DFT results

Experiment gives unstrained InTaO4 (P2/c) a volume of 11.98 Å³/atom (diffraction). When InTaO$_{4}$ (indium tantalate) in Cmcm ((001) in-plane biaxial strain of -0.8%) is calculated with HSE06, the cell volume per atom is 14.8 Å^3/atom. When YScTl2Se4 in P-1 (P-1 order) is calculated with r2SCAN, the directionally averaged hole effective mass (harmonic mean) is 0.268 m_e and the ΔE vs. P2/m order is -2.769 meV atom⁻¹. We ran DD-RSH-CAM on C$_{3}$H$_{6}$NSb in C2/c (under 4 GPa) and found that its calculated minimum direct band gap is 5.063 eV. When Cu$_{2}$MgSiS$_{2}$Se$_{2}$ in C2 is calculated with HSE06, the calculated band gap is 2.51 eV. When PbCu$_{2}$Zr in P6$_{3}$/mmc is calculated with PBEsol, the average DOS within approximately ±0.2 eV of the Fermi level is 0.306 states/eV per atom. When AgPd$_{5}$P in P4/mmm is calculated with revTPSS (remark: doubtful: it includes the strain energy of another functional's geometry), the ΔE$_{f}$ is -0.28 eV atom⁻¹. We ran MS0 on NbHfF$_{6}$ in Fm$\bar{3}$m and found that its cell volume per atom is 17.7 Å^3/atom. We ran AM05 on Al$_{5}$RhNb in P4/mmm and found that its cell volume per atom is 16.0 Å^3/atom. We ran PBEsol on VInMg$_{2}$O$_{6}$ in R3 and found that its frequency of the lowest Γ-point optical mode (negative values denote imaginary frequencies) is 129.5 cm^-1, its ε$_{∞}$ (isotropic average) is 5.371 and its n$_{∞}$ (orientational average) is 2.318. We ran PBEsol+DMFT on Al$_{2}$CoLu in Cmcm and found that its calculated band gap is 0.00 eV. We ran MACE-MPA-0 (machine-learned potential) on Cu4MnSi2S7 in C2 and found that its cell volume per atom is 18.2 Å^3/atom. When NiCa$_{2}$N$_{2}$ in C2/m ([010] axis strained uniaxially by +1%) is calculated with r2SCAN, the length of lattice vector a is 10.67 Å, the unit-cell parameter b is 4.965 Å, the unit cell dimension c is 6.757 Å, the crystallographic density D$_{x}$ is 3.671 g/cm³, the mean NN distance is 2.041 Å and the shortest Ni–neighbor distance in the first coordination shell is 1.819 Å. We ran LDA on HfSeH$_{2}$ in R3m and found that its frequency of the lowest Γ-point optical mode (negative values denote imaginary frequencies) is 171.9 cm^-1. When Cd$_{3}$Hg$_{2}$S$_{3}$Se$_{2}$ in Imm2 is calculated with MACE-MPA-0 (machine-learned potential) (remark: without LO-TO splitting), the ω$_{max}$(Γ) is 247 cm^-1. When Hf$_{3}$Pb$_{4}$O$_{10}$ in I4/mmm (with the lattice vectors of Ba$_{4}$Hf$_{3}$O$_{10}$) is calculated with mTASK, the directionally averaged hole effective mass (harmonic mean) is 0.835 m_e. We ran HSE06 on FeMgLiO$_{3}$ in Imm2 ([001] axis strained uniaxially by +0.75%) and found that its maximum local spin moment is 4.165 μB. When W$_{2}$V in P2$_{1}$/m is calculated with rMS-RPBEl, the spectral reflectance at 589 nm is 57.06 %, the absorption index k at 589 nm is 3.517, the n(193 nm) is 1.144 and the absorption index k at 193 nm is 3.127. When CuNiCoZr in Pmmm is calculated with HSE06, the transverse sound velocity v$_{t}$ of the polycrystalline aggregate is 3.035 km/s and the Debye temperature from elastic constants is 429.3 K. When GaMgHf$_{4}$N$_{2}$ in P$\bar{6}$m2 is calculated with r2SCAN, the ΔE$_{f}$ is -1.13 eV atom⁻¹. We ran HSE06+D3 on C20H14N4 in P-1 (at 3 GPa) and found that its calculated band gap is 2.53 eV. When Pd$_{3}$Cr in I4/mmm (under 2.5 GPa) is calculated with LAK, the calculated band gap is 0.00 eV. We ran PBEsol on Zn$_{2}$SnCdTe$_{4}$ in C2/m and found that its cell volume per atom is 25.4 Å^3/atom. We ran r²SCAN+D3(BJ) on C$_{8}$H$_{10}$N$_{2}$O$_{3}$ in Cc (under 2 GPa) and found that its maximum first-shell N–neighbour separation r$_{max}$ is 1.355 Å and its ΔV/V$_{0}$ is -11.33 %. We ran PBEsol on Zn$_{5}$CdSnO$_{7}$ in R3m and found that its average DOS within approximately ±0.4 eV of the Fermi level is 0.079 states/eV per atom.